TaTiCo3Ru3 [Pm] was studied in HSE, where its calculated electronic band gap equals 0.0 eV.
Within HSE06@PBE, a sheet of Sn2S3Se [Cm] (2 layers) is found to have a calculated electronic band gap of 1.8 eV.
TiNb3Co4Cu2 [Amm2] was studied in r²SCAN, where its calculated electronic band gap equals 0.0 eV.
A slab model of the (100) surface of zirconium niobium carbide (ZrNb₂C₂) (thickness t ≈ 10 Å (ordered-cell indices), B substitution at the outermost C sites) was studied in HISS, where its calculated electronic band gap equals 0.0 eV.
The (110) surface of KPbF2Br [Cmcm] (10.8 Å film) was studied in HSE, where its calculated electronic band gap equals 5.0 eV.
orthorhombic In₆PSb₅ [Pmm2] was studied in AM05, where its calculated electronic band gap equals 0.0 eV.
Within r²SCAN, monoclinic lanthanum palladium platinum silicide (La₂Pd₅PtSi) [Cm] is found to have a calculated electronic band gap of 0.0 eV.
As measured, bulk AlTi3 (P63/mmc) has a band gap of 0 eV (metallic, no gap). Within GGA-PBEsol, the (101̄1) facet of α2-AlTi₃ (6.7 Å thick film) is found to have a calculated electronic band gap of 0.0 eV.
The (010) surface of Au6Ag2Ge [Cmmm] (14.1 Å film) was studied in r²SCAN, where its calculated electronic band gap equals 0.0 eV.
When LuO4V (I41/amd) is measured, the optical gap is 3.76 eV (at an unstated temperature, by optical absorption, on a single crystal). scheelite-type LuO₄V [I4₁/a] was studied in BLYP+U, where its calculated electronic band gap equals 3.1 eV.
A slab model of the (101) surface of Nb₂Pt intermetallic (~12 Å thick) was studied in HSE12s, where its calculated electronic band gap equals 0.0 eV.
Within HSEsol+SOC, the (1 0 0) facet of orthorhombic MoPt₂ intermetallic [Immm] (8.2 Å thick film) is found to have a calculated electronic band gap of 0.0 eV.